CsCl-type TlY (Pm-3m): calculated and measured properties

Lattice constant a. Calculations give 3.736 Å with PBEsol. Experiment gives 3.751 Å (CsCl type, 298 K).

Volume. Calculations give 26.08 Å³/atom with PBEsol, 25.06 Å³/atom with LDA, 27.04 Å³/atom with r2SCAN, 26.02 Å³/atom with PET-OMAD-S (machine-learned potential), 26.74 Å³/atom with r²SCAN+rVV10, 26.08 Å³/atom with WC and 27.5 Å³/atom with PBE. Measurements give 26.39 Å³/atom (diffraction).